How well do first-principles methods describe C6H4ClN3 (Fdd2)?

Volume
- calculated, r2SCAN+rVV10: 11.12 Å³/atom
- calculated, HSE06+D3(BJ): 11.52 Å³/atom
- calculated, r2SCAN+D3(BJ): 11.3 Å³/atom
- calculated, rVV10: 11.2 Å³/atom
- expt.: 11.94 Å³/atom (293 K, diffraction)